Computed values

| crystal | space group | system | expt. | method | remark | result |
|---|---|---|---|---|---|---|
| TiNb3B4 | Pmm2 | - | - | GAM | - | volume 10.8 Å³/atom |
| VZn3Ga3 | R-3m | - | - | MS1 | doubtful: it includes the strain energy of another functional's geometry | formation energy from the elements -0.14 eV atom⁻¹ |
| AgAuN4Te2 | P-1 | - | - | BEEF-vdW | - | volume 30.4 Å³/atom |
| Ir2CoNi | I-4m2 | - | - | PET-OMat-S (machine-learned potential) | - | Voigt–Reuss–Hill shear modulus 127.0 GPa; Young's modulus (Voigt–Reuss–Hill average) 323.6 GPa; C11 342.9 GPa; C12 191.3 GPa; C13 174.9 GPa; C33 384.8 GPa |
| Sr2AuAs | R3m | - | - | vdW-DF3-opt1 | without LO-TO splitting | highest-frequency Γ mode without LO–TO splitting 157 cm^-1 |
| Zr2CoSi2 | C2/m | -3% uniaxial strain along [100] | - | rev-vdW-DF2 | - | density of electronic states g(E) within roughly 0.2 eV on either side of the Fermi level 0.683 states/eV per atom |
| Sr2Mg2Zn2Si3Ge | C2 | on the lattice of Sr2Mg2Au2Si3Ge | - | DFT-r2SCAN | - | density of electronic states g(E) within roughly 0.2 eV on either side of the Fermi level 0.235 states/eV per atom |
| zinc-blende AlP | F-43m | +3% biaxial strain in the (111) plane, other dimensions held | unstrained AlP (F-43m): smallest direct gap = 3.62 eV (experimental value from Madelung's handbook) | r²SCAN0 | - | computed direct band gap 4.469 eV |
| Mn2AlB2 MAB phase | Cmmm | +1% biaxial strain in the (001) plane | unstrained Mn2AlB2 (Cmmm): volume = 9.35 Å³/atom (diffraction) | MACE-MPA-0 (machine-learned potential) | - | volume 9.2 Å³/atom |
| GdAgO | P4/nmm | - | - | HISS | - | computed E_gap 0.00 eV |
| Ga3SbNAs3 | Amm2 | on the lattice of Ga3AlNAs3 | - | DFT-PBEsol | without LO-TO splitting | highest-frequency Γ mode without LO–TO splitting 527 cm^-1 |
| InGaPSb | R3m | on the lattice of InAlPSb | - | MACE-MPA-0 (machine-learned potential) | - | minimum optical phonon frequency ω_min at the Γ point (imaginary modes negative) 33.35 cm^-1 |
| Pb4CdSe5 | R-3m | - | - | DFT-HSE06 | - | computed E_gap 0.79 eV |
| HfSnS2Se2 | Cm | -4.5% uniaxial strain along [001], other dimensions held | - | rVV10 | - | minimum optical phonon frequency ω_min at the Γ point (imaginary modes negative) 47.95 cm^-1 |
| CaMgPb | Pnma | - | - | DFT-PBEsol | - | Debye temperature ΘD from the average sound velocity 246.1 K |
| MgMo2Pt3 | P4/mmm | - | - | DFT-PBEsol | - | formation energy from the elements -0.45 eV atom⁻¹ |